[PET-OMat-S (machine-learned potential)] monoclinic CoCuAl5 (Cm), biaxially strained by -0.5% in the (010) plane: cell volume per atom = 14.2 Å3/atom
[LDA] monoclinic CsSc3Au2Te6 (C2/m): cell volume per atom = 28.8 Å3/atom
[PET-MAD-S 1.6 (machine-learned potential)] rhombohedral In7Te10 (R32), biaxially strained by -2.4% in the (11-20) plane: cell volume per atom = 36.3 Å3/atom [measured: unstrained In7Te10 (R32): volume = 35.52 Å³/atom (diffraction)]
[SCAN] orthorhombic Hg3Sb (Pmmm), at a pressure of 2 GPa: cell volume per atom = 24.5 Å3/atom
[LDA] orthorhombic HZO (HfZrO4) (Pban): cell volume per atom = 10.7 Å3/atom
[rev-vdW-DF2] monoclinic W2Hf2SeSTe6 (Pm): cell volume per atom = 26.1 Å3/atom
[MACE-MPA-0 (machine-learned potential)] trigonal NbTi2Mo3N6 (P3m1), at a pressure of 5 GPa: cell volume per atom = 10.1 Å3/atom
[LDA] orthorhombic SiTiN2F2 (Cmmm): cell volume per atom = 10.4 Å3/atom
[GGA-PBEsol] γ-Si3N4 (Fd-3m), +2.4% biaxial strain in the (001) plane: cell volume per atom = 8.6 Å3/atom [measured: unstrained Si3N4 (P63/m): volume = 10.39 Å³/atom (200 K, diffraction)]
[PET-MAD-S 1.6 (machine-learned potential)] cubic calcium magnesium tungstate (Ca2MgWO6) (Fm-3m): cell volume per atom = 11.8 Å3/atom [measured: Ca2MgWO6 (P21/c): volume = 11.60 Å³/atom (293 K, diffraction)]
[LDA] tetragonal Li2TaNbO6 (P4/mmm): cell volume per atom = 11.9 Å3/atom
[PBE+D3(BJ)] rhombohedral MgZnNBr (R3m): cell volume per atom = 14.8 Å3/atom
[GGA-PBEsol] cubic perovskite rubidium lead tribromide, at a pressure of 6 GPa: cell volume per atom = 33.7 Å3/atom
[LDA] monoclinic Na2MnO3 (C2/m) (remark: not the ground state): cell volume per atom = 9.9 Å3/atom
[GFN1-xTB (tight binding)] rhombohedral Ga5P2As3 (R3m): cell volume per atom = 23.3 Å3/atom
[MACE-MPA-0 (machine-learned potential)] Pb3Sn2S2Se3 (R3m), +1.5% biaxial strain in the (001) plane: cell volume per atom = 28.5 Å3/atom